DFT results

When MgGeN2 (magnesium germanium nitride) [R3m] is calculated with DFT (LDA), the bulk modulus B is 144 GPa.
We ran DFT-PBEsol on VCo3GeSi3 [R3] and found that its average DOS within approximately ±0.2 eV of the Fermi level is 0.920 states/eV per atom.
When ZrAl3 (zirconium trialuminide) [I4/mmm] (same cell size and shape as TiAl3) is calculated with DFT (LDA), the lowest q = 0 optical phonon frequency ν_opt (minus sign if imaginary) is 167.9 cm^-1.
When InVC2 [P63mc] is calculated with DFT-PBEsol, the heat of formation is 0.68 eV/atom.
We ran vdW-DF-C09 on ZnO (zinc(II) oxide) [F-43m] and found that its bulk modulus B is 149 GPa. As measured, ZnO (wurtzite, P63mc) has a bulk modulus of 139.4 GPa.
When VMoS5 [I4mm] is calculated with PET-OMAD-S (machine-learned potential), the volume per atom is 29.3 A^3/atom.
When Al5PAs2Sb2 [Cm] is calculated with MACE-MPA-0 (machine-learned potential), the Hill-averaged shear modulus GH is 31.40 GPa and the E_Hill is 81.69 GPa.
When CaY [Pm-3m] is calculated with DFT-PBE (remark: without LO-TO splitting), the highest Γ-point phonon frequency is 174 cm^-1.
When Ba2CoVO6 [Pmm2] is calculated with PET-OMat-S (machine-learned potential), the lowest q = 0 optical phonon frequency ν_opt (minus sign if imaginary) is -296.7 cm^-1.
When HfTiO4 (hafnium titanate) [P-4m2] (same cell size and shape as HfZrO4) is calculated with SevenNet-l3i5 (machine-learned potential), the lowest q = 0 optical phonon frequency ν_opt (minus sign if imaginary) is -159.9 cm^-1.
We ran DFT (LDA) on FeNiB2 [Amm2] (under uniaxial strain of +2.4% in the [010] direction, other dimensions fixed) and found that its mean nearest-neighbour distance is 1.942 Å, its smallest first-neighbour distance of boron is 1.822 Å and its maximum first-shell B–neighbour separation r_max is 2.133 Å.
We ran DFT-PBE on CdHfAs2 [R3m] (at 1 GPa) and found that its volume per atom is 28.0 A^3/atom.
When zinc-blende gallium(III) antimonide [F-43m] is calculated with DFT (LDA), the volume per atom is 27.7 A^3/atom.
When Li2PbPAs [P4mm] is calculated with DFT-PBEsol, the ρ is 5.186 g/cc, the mean nearest-neighbour distance is 2.596 Å, the unit-cell parameter a is 3.839 Å, the lattice parameter c is 7.103 Å and the mean bond length between the Li site and its 8 nearest neighbours is 2.641 Å.
When HfMn6Sn4Ge2 [P6/mmm] is calculated with optB86b-vdW (remark: doubtful: it includes the strain energy of another functional's geometry), the heat of formation is -0.18 eV/atom.
When C40 chromium disilicide [P6222] is calculated with DFT-PBEsol (remark: without LO-TO splitting), the highest Γ-point phonon frequency is 483 cm^-1. In experiments on it, the highest zone-centre phonon is 456 cm⁻¹ (the highest Raman-active mode, at 295 K, by Raman spectroscopy, on a single crystal).
When Co3Au3O8 [R32] is calculated with AM05, the average DOS within approximately ±0.4 eV of the Fermi level is 0.774 states/eV per atom, the near-EF spin polarization is -68.13 % and the maximum site-projected spin moment is 1.260 μ_B.
We ran PET-OMat-S (machine-learned potential) on TaSiC2 [P3m1] and found that its C44 is 39.61 GPa.
When Zr4CP4 [I4/mmm] ((001) plane strained biaxially by -0.75%) is calculated with DFT-PBEsol, the out-of-plane strain ε⊥ for the (001) orientation is 0.956 %.
We ran DFT (r2SCAN) on Cs2YAgF6 [Fm-3m] (+4.5% biaxial strain in the (110) plane) and found that its static dielectric constant κ is 13.6.
We ran DFT (r2SCAN) on Ni5AgIn6 [Pmmm] (+3% shear deformation between [100] and [010]) and found that its average DOS within approximately ±0.4 eV of the Fermi level is 0.501 states/eV per atom.
When HfWO5 [Pmm2] ((001) plane strained biaxially by +2%) is calculated with HSE06@PBE, the calculated band gap Eg is 1.74 eV.
We ran PBE+U on Mg2FeNi3O8 [R-3m] and found that its maximum site-projected spin moment is 4.170 μ_B.
We ran DFT-PBEsol on Al2NP [P3m1] ((10-10) plane strained biaxially by +2.4%) (remark: without LO-TO splitting) and found that its highest Γ-point phonon frequency is 612 cm^-1.
When CoNiAl2 [P4/mmm] (+1.2% biaxial strain in the (100) plane) is calculated with DFT-PBEsol, the lattice parameter c is 5.824 Å, the ρ is 6.130 g/cc, the mean nearest-neighbour distance is 2.465 Å, the smallest first-neighbour distance of cobalt is 2.458 Å, the maximum first-shell Co–neighbour separation r_max is 2.458 Å and the out-of-plane strain ε⊥ for the (100) orientation is -1.326 %.
When Ru4PdNi3Si4 [Pm] is calculated with PET-OMat-S (machine-learned potential) (remark: without LO-TO splitting), the highest Γ-point phonon frequency is 405 cm^-1.
We ran PBE+D3 on Ga2InAlSb4 [P3m1] (remark: doubtful) and found that its C44 is 20.89 GPa, its Voigt-Reuss-Hill Poisson ratio ν_VRH is 0.298, its Vickers hardness predicted by an empirical model is 3.309 GPa, its longitudinal sound velocity vl (polycrystalline) is 3.863 km/s, its polycrystalline transverse sound velocity is 2.074 km/s and its elastic Debye temperature θD is 218.8 K.
When W6PtAl [Pm-3] is calculated with DFT-PBE, the average DOS within approximately ±0.2 eV of the Fermi level is 0.372 states/eV per atom.
We ran DFT (r2SCAN) on RuB2 [Pmmn] (+0.8% biaxial strain in the (001) plane) and found that its volume per atom is 9.1 A^3/atom. Measurements on unstrained RuB2 (Pmmn) find a volume of 8.97 Å³/atom (diffraction).
When RuAsS [P21/c] (same cell size and shape as FeAsS) is calculated with DFT-PBEsol, the calculated band gap Eg is 1.13 eV. Experiment gives unstrained RuAsS (arsenopyrite type, P21/c) an optical gap of 1.2 eV (298 K, approximate, diffuse reflectance).
When CoCuAl [Fmmm] is calculated with EAM (force field) (remark: doubtful: it relaxed to a cell whose proportions differ from the given one's by over 8%), the volume per atom is 13.8 A^3/atom.
We ran DFT-PBEsol on Au3NiSn4 [P-3m1] and found that its average DOS within approximately ±0.2 eV of the Fermi level is 0.352 states/eV per atom.